DFT results

r2SCAN+D4 predicts that Sr₅BaSSe₃Te₂ in Cm (-2.4% strain applied along the [100] axis) has a strain energy per atom of 5.194 meV/atom and a uniaxial tensile stress (negative in compression) of -2.144 GPa.
r2SCAN gives NiPtRuSi₃ in R3m a calculated band gap of 0.00 eV.
r2SCAN gives TiTa3V2N6 in R32 (on the lattice of TiTa3Nb2N6) a phonon resistivity ρph perpendicular to c at T = 300 K of 103.6 uOhm cm, a phonon-limited resistivity along the c axis at 300 K of 49.06 uOhm cm, an electron-phonon coupling constant λ of 0.378 and a 300 K electron mean free path of 3.155 nm.
HSE06 predicts that In₂CoY in Cmcm has a cell volume per atom of 20.4 Å^3/atom.
r2SCAN gives Zn₃Cu₂Ni in P4/mmm (remark: doubtful) a Drude plasma energy ħω_p averaged over directions of 7.630 eV and an ωp (basal plane) of 7.105 eV.
PBEsol gives Ni₂PtSi₃ in P4/mmm a lowest ω_opt(Γ) (< 0 if imaginary) of 34.72 cm-1.
HSE06 gives PbCd4Te4Se in Imm2 (remark: doubtful: it includes the strain energy of another functional's geometry) a mixing energy relative to PbCd₄Te₅ and PbCd₄Se₅ in the Imm2 structure of -0.809 meV/atom.
PBEsol predicts that Ni₄CaO₈ in R3̄m has a calculated band gap of 0.00 eV.
PET-OMAD-S (machine-learned potential) gives MgAuZn2Se4 in I-42m a heat of formation of -0.53 eV atom⁻¹.
HSE06 gives CdRb₂F₄ in I4/mmm (biaxial ε∥ = +1.6%, (001) plane) a calculated band gap of 5.96 eV.
HSE12 gives NbTaC₂ in R3m a cell volume per atom of 11.2 Å^3/atom.
r2SCAN gives OsSb₂ in Pnnm a cell volume per atom of 21.7 Å^3/atom. Experimentally, it has a volume of 21.24 Å³/atom (298 K, diffraction).
OFR2 gives Sn₂SrBaS₄ in P2/m (remark: doubtful) a hole effective mass (harmonic mean over directions) of 0.496 m₀.
SevenNet-0 (machine-learned potential) gives NiPdGe in P4/nmm a heat of formation of -0.48 eV atom⁻¹.
r2SCAN+D3(BJ)-ATM+SOC predicts that Hf₂GeN₄ in I4̄2d (+2.4% strain applied along the [001] axis) has a cell volume per atom of 12.8 Å^3/atom.
PBEsol predicts that Cd₃Be₂Te₅ in I4̄m2 has a cell volume per atom of 28.9 Å^3/atom.